Pb3SnSSe3(010) surface (Cm, monoclinic), d_slab = 6.4 Å; HSE06; electron affinity (EA) 3.71 eV
Ba3CaAu2O4Cl2 (Pm, monoclinic); TM; electron effective mass 0.69 m_e
In5GaS8 (I-4, tetragonal), neutral vacant indium site (6-fold site), 28-atom simulation cell; v2-sregTM; DOS within ~0.4 eV of EF 0.113 states/eV per atom
PtAg2Cu3 (R3m, rhombohedral); EAM (force field); GH 38.90 GPa; isotropic Young's modulus in the Voigt–Reuss–Hill (VRH) scheme 106.4 GPa; C11 199.1 GPa; C12 121.7 GPa; C13 89.09 GPa; C33 211.4 GPa
CsScS2 (R3m); PBEsol; electron effective mass 0.58 m_e
Ca3Cu2O4Br2 (I4/mmm), sheet, 2 layers; r²SCAN+D3(BJ); DOS within ~0.2 eV of EF 0.140 states/eV per atom
Tl3BO3 (thallium(I) orthoborate) (P63/m, hexagonal), neutral vacant thallium site, 28-atom simulation cell; PBEsol (remark: doubtful); M_tot per cell 0.235 μ_B; largest atomic spin magnetic moment 0.014 μ_B
Ga4AlP4As(100) surface (I-4m2, tetragonal), d_slab = 3.9 Å; HSE12 (remark: doubtful: it includes the strain energy of another functional's geometry); specific surface energy 0.66 J/m2
Mg3YCu8 (Cm, monoclinic), neutral vacant copper site (site 4 of 4), 36-atom simulation cell; r²SCAN; DOS within ~0.4 eV of EF 0.441 states/eV per atom
SrFeO2Cl(110) surface (C2/m, monoclinic), d_slab = 10.8 Å; HSE12s (remark: not the ground state); electron affinity (EA) 2.44 eV
Ti4NbGa3 (I4/mcm, tetragonal); r²SCAN+D3(BJ)-ATM; magnetic moment per atom 0.32 Bohr magnetons per atom
BaSe3 (Cmcm), (001) surface, 8.8 Å film; LDA; E_vac − E_VBM 4.56 eV
YLu5Ru4Ni2 (I4/mmm); PBEsol; formation energy -0.41 eV per atom
K2LiSb (Cmcm, orthorhombic), neutral lithium self-interstitial, 32-atom simulation cell; HSE06 (remark: doubtful: the moment doesn't fit the electron count, so bands are partly filled on this k-mesh); computed maximum gap around the Fermi energy 1.184 eV; computed highest occupied to lowest unoccupied eigenvalue gap 0.000 eV; M_tot per cell 0.750 μ_B; largest atomic spin magnetic moment 0.067 μ_B
YbBr2 (ytterbium(II) bromide) (Pnnm, orthorhombic), (010) surface, d_slab = 10.2 Å; TASK (remark: 4f levels left out); computed direct gap Eg,dir 6.929 eV
TlGeSbBr6 (P312, trigonal); evGW@r²SCAN; computed maximum gap around the Fermi energy 3.534 eV; computed highest occupied to lowest unoccupied eigenvalue gap 3.534 eV
Hf2ZnSi (P-1, triclinic); BEEF-vdW; DOS within ~0.4 eV of EF 0.567 states/eV per atom
ScInZnSe3(010) surface (P21/m, monoclinic), d_slab = 5.8 Å; PBEsol; electron affinity (EA) 3.72 eV
Fr2CrSe2 (Ibam, orthorhombic); HISS; largest atomic spin magnetic moment 3.602 μ_B
TiPtSi2(100) surface (Pmn21, orthorhombic), d_slab = 10.0 Å; MS-B86bl (remark: doubtful: it includes the strain energy of another functional's geometry); specific surface energy 1.13 J/m2
Y2AlN3 (C2/m); PBEsol; V/N 12.5 Å^3/atom
Cu3Nb2O8 (P-1, triclinic); PBEsol (remark: not the ground state); spin polarisation near the Fermi level -8.57 %; GH 48.10 GPa; isotropic Young's modulus in the Voigt–Reuss–Hill (VRH) scheme 126.1 GPa; largest atomic spin magnetic moment 0.542 μ_B; Poisson's ratio (Voigt–Reuss–Hill average) 0.311; longitudinal sound velocity vl (polycrystalline) 5.579 km/s [expt.: ordered moment = 0.89 μB (for Cu, the larger of two copper sites' moments, at 1.6 K, by neutron diffraction, on a powder)]
BaCoO2 (P3121, trigonal), neutral vacant cobalt site, 36-atom simulation cell, with respect to the elemental phases; vdW-DF2 (remark: doubtful: it includes the strain energy of another functional's geometry); formation energy -0.21 eV
Ba2GeO2Te2 (P21/m), (010) surface, 12.8 Å film; HSE03; electron affinity (EA) 3.43 eV
NbMo2Pt (Ama2, orthorhombic); r²SCAN+SOC; DOS within ~0.2 eV of EF 1.086 states/eV per atom
LaHf2Pd9 (P4/mmm, tetragonal), platinum substitutional on palladium (site 1 of 4), site fraction 1/18; PBEsol; DOS within ~0.4 eV of EF 0.133 states/eV per atom
LaCu2F6(010) surface (C2/m, monoclinic), d_slab = 6.1 Å; HSE06 (remark: doubtful: it includes the strain energy of another functional's geometry); specific surface energy 0.30 J/m2
Te (tellurium) (Pm-3m, cubic), (111) surface, d_slab = 9.1 Å; PBEsol (remark: doubtful); DOS within ~0.2 eV of EF 0.704 states/eV per atom
Ba2PbF6 (Immm, orthorhombic); PBEsol; bulk modulus B 67 GPa
Ir2In3 (P-3m1, trigonal); PBEsol (remark: without LO-TO splitting); highest phonon wavenumber at q = 0 (without LO–TO splitting) 199 cm-1
ScTiMn4 (F-43m, cubic), tantalum substitutional on scandium, site fraction 1/4; r²SCAN (remark: doubtful); unit-cell parameter a 6.863 Å; average of the 16 shortest interatomic distances from the doping site 2.859 Å; change in cell volume per atom -0.569 %
CrSi2-type niobium digermanide; HSE06; DOS within ~0.2 eV of EF 0.334 states/eV per atom